Simulation summary

Compound, Space group, Case, measured, Theory, Remark, Result
tetragonal intermetallic FePd₆Ag, "P4/mmm, tetragonal", -, -, EAM (force field), -, cell volume per atom 14.6 Å^3/atom
orthorhombic cesium copper bromide CsCu₂Br₃, "Cmcm, orthorhombic", -, "optical gap = 3.89 eV (powder, photoluminescence excitation peak at room temperature)", r2SCAN, -, calculated band gap 1.90 eV
monoclinic Cu₂Sc₂S₃Se, "C2, monoclinic", -, -, PBEsol, -, cell volume per atom 21.0 Å^3/atom
orthorhombic intermetallic Ta₄NiAl₁₁, "C222, orthorhombic", -, -, MACE-MPA-0 (machine-learned potential), -, cell volume per atom 15.2 Å^3/atom
OsAl2, I4/mmm, -, -, PET-OMAD-S (machine-learned potential), -, frequency of the lowest Γ-point optical mode (negative values denote imaginary frequencies) 243.3 1/cm
Nb3Cr2N5, C2/m, -, -, PBE, -, min. N–1NN distance 2.060 angstrom; longest N bond length in the first coordination shell 2.251 angstrom
monoclinic Li₂CdGeO₄, "C2/m, monoclinic", -, -, r2SCAN, -, hole conductivity effective mass (directional harmonic mean) 1.536 mₑ
rhombohedral PbGeSSe, "R3m, rhombohedral", -, -, vdW-DF-cx, -, calculated lowest direct band-gap energy E_dir 0.244 eV
w-BN, P63mc, -, -, LDA (VWN), doubtful: it includes the strain energy of another functional's geometry, energy per atom referenced to the P63/mmc structure -45.67 meV/atom
tetragonal intermetallic Pt₆CuAl, "P4/mmm, tetragonal", -, -, PBEsol, -, ΔHf -0.39 eV atom⁻¹
Co2GeSi, P21, -, -, CHGNet 0.3.0 (machine-learned potential), -, cell volume per atom 11.6 Å^3/atom
rhombohedral scandium bismuth aluminum oxide Sc₂BiAlO₆, "R3, rhombohedral", uniaxially strained by -2% along [0001], -, SevenNet-0 (machine-learned potential), -, cell volume per atom 12.0 Å^3/atom
orthorhombic intermetallic MnCoFe₆, "Pmm2, orthorhombic", at a pressure of 16 GPa, -, PBEsol, -, cell volume per atom 9.5 Å^3/atom
hexagonal vanadium sulfide V₃S₄, "P6₃/m, hexagonal", uniaxially strained by +0.8% along [112̄0], -, PBE, -, density of electronic states g(E) within roughly 0.4 eV on either side of the Fermi level 0.609 states/eV per atom; strain energy 0.365 meV/atom; uniaxial stress σ (positive in tension) 0.895 GPa
tetragonal palladium thallium arsenide Pd₅TlAs, "P4/mmm, tetragonal", uniaxially strained by +1% along [100], -, PET-OMat-S (machine-learned potential), -, strain energy 0.505 meV/atom; uniaxial stress σ (positive in tension) 0.926 GPa
ScAsSe2Te, -, sheet, -, HSE06, doubtful, E_vac − E_VBM 6.80 eV
Si2VMo2N5, R3m, -, -, PBE, doubtful: it includes the strain energy of another functional's geometry, ΔHf -0.40 eV atom⁻¹
hexagonal cesium vanadium bromide CsVBr₃, "P6₃/mmc, hexagonal", -, volume = 31.36 Å³/atom (diffraction), PET-OMat-S+D3(BJ) (machine-learned potential), -, cell volume per atom 31.5 Å^3/atom
tetragonal intermetallic TaIrAl₂, "I4̄m2, tetragonal", "uniaxially strained by +2.4% along [110], zero transverse strain", -, PBE, doubtful: it includes the strain energy of another functional's geometry, strain energy -1.002 meV/atom
tetragonal niobium phosphide NbP, "I4₁md, tetragonal", -1% (110) biaxial strain, -, PBEsol, -, cell volume per atom 15.3 Å^3/atom
MgCdCl4, P2/m, -, -, PBEsol+D3, -, ΔHf -1.65 eV atom⁻¹
trigonal sodium lithium iron oxide NaLiFe₄O₆, "P3̄m1, trigonal", -, -, MACE-MPA-0 (machine-learned potential), -, bulk modulus K 130 GPa
monoclinic Nb₂WCN₂, "Pm, monoclinic", -, -, r2SCAN, -, ΔHf -0.79 eV atom⁻¹
HfCo2, Fd-3m, at 9 GPa, -, r2SCAN, without LO-TO splitting, highest optical phonon frequency at Γ 355 1/cm
Tl3Al3P3SbAs2, P31m, at 8 GPa, -, PBEsol, -, volume strain εV -9.852 %
trigonal indium gallium telluride In₃GaTe₄, "P3m1, trigonal", "-3% biaxial strain parallel to (0001), zero out-of-plane strain", -, r2SCAN+D3(BJ), -, hole conductivity effective mass (directional harmonic mean) 0.235 mₑ; strain energy 16.64 meV/atom; mean in-plane normal stress in the tension-positive convention -2.701 GPa
orthorhombic tantalum titanium silicide TaTi₃Si₄, "Pmmm, orthorhombic", at a pressure of 4.5 GPa, -, LAK, -, density of electronic states g(E) within roughly 0.2 eV on either side of the Fermi level 0.507 states/eV per atom
monoclinic lead zinc oxide Pb₂ZnO₃, "C2/m, monoclinic", -, -, HSE06@PBE, -, calculated lowest direct band-gap energy E_dir 3.060 eV
MgTe, F-43m, -, MgTe (P63mc): volume = 33.00 Å³/atom (diffraction), PBE+D3, -, cell volume per atom 33.7 Å^3/atom
GeBiSbS₄, -, "two-dimensional crystal, +2% in-plane biaxial strain", -, PBEsol, -, average nearest-neighbour interatomic distance 2.701 angstrom; distance between the outermost atomic planes 9.437 angstrom; min. S–1NN distance 2.666 angstrom; longest S bond length in the first coordination shell 2.962 angstrom
monoclinic indium gallium aluminum phosphide InGaAlP₃, "Cm, monoclinic", +0.8% (100) biaxial strain, -, MACE-MPA-0 (machine-learned potential), -, cell volume per atom 22.9 Å^3/atom
monoclinic NaLiAs₂Se₄, "Cm, monoclinic", -, -, mBJ, -, calculated lowest direct band-gap energy E_dir 0.739 eV